DFT results

| Compound | Space group | Case | experimental value | Method | Result |
|---|---|---|---|---|---|
| Ba<sub>2</sub>O<sub>6</sub>SnZr | P4/mmm | - | - | WC | formation energy -2.95 eV/atom |
| InGaP2 | P-4m2 | on the lattice of InGaAs2 | unstrained InGaP2 (alloy, F-43m): band gap 1.9 eV (295 K) | DFT (PBEsol) | calculated smallest direct gap 0.225 eV |
| CuCoNiAl3 | P3m1 | - | - | PET-OMat-S (machine-learned potential) | bulk modulus 149 GPa |
| CaCdCo<sub>4</sub>O<sub>8</sub> | F-43m | 10 GPa | - | MACE-MPA-0 (machine-learned potential) | volume 10.5 Å³/atom |